First-principles data

In5BiS2Se2Te5 (space group Cm); HISS; computed electronic band gap 0.98 eV
Si₂SeS₂ (space group Cc, No. 9), using the Ge₂SeS₂ cell parameters; hybrid DFT (HSE06); computed electronic band gap 2.78 eV
AcAgOSe (space group P4/nmm, No. 129); HLE17; computed electronic band gap 1.90 eV
RbMgAgTe₂ (space group I4̄m2, No. 119), -0.5% uniaxial strain parallel to [001]; DFT-PBEsol; computed electronic band gap 1.49 eV
MgZn3Te4 (space group P-4m2); AM05; computed electronic band gap 1.39 eV [measured: MgZn3Te4 (alloy, F-43m): band gap = 2.4 eV (UV-vis-NIR transmittance)]
ZrTiTe₆ (space group Pm, No. 6); hybrid DFT (HSE06); computed electronic band gap 0.00 eV
B₃NP₂ (space group Imm2, No. 44), +3.6% uniaxial strain parallel to [001]; DD-RSH-CAM; computed electronic band gap 1.55 eV
NiAs-type MgTe, (112̄0) plane strained biaxially by -1.5%; hybrid DFT (HSE06); computed electronic band gap 1.40 eV [measured: unstrained MgTe (phase not stated): band gap = 3.49 eV]
Ta₃Nb₂ (space group I4/mmm, No. 139); HISS; computed electronic band gap 0.00 eV
Sr2SiAl7 (space group P-4m2); HSE12; computed electronic band gap 0.00 eV
ZnO (space group R3m, No. 160), +4.5% uniaxial strain parallel to [0001]; PBEsol+D3(BJ); computed electronic band gap 0.78 eV [measured: unstrained ZnO (hexagonal): band gap = 3.2 eV (300 K, direct)]
Ti₂TaNbCu₈ (space group C2/m, No. 12), (010) plane strained biaxially by -2%; hybrid DFT (HSE06); computed electronic band gap 0.00 eV
BaRhAs₂ (space group R3̄m, No. 166); hybrid DFT (HSE06); computed electronic band gap 0.00 eV
Sr2GaPO6 (space group I4/m), on the lattice of Sr2GaSbO6; DFT (r2SCAN); computed electronic band gap 0.79 eV
Mo₂ZrS₃Te₃ (space group P3m1, No. 156); hybrid DFT (HSE06); computed electronic band gap 0.00 eV
V₅Si (space group Cmmm, No. 65); DFT (r2SCAN); computed electronic band gap 0.00 eV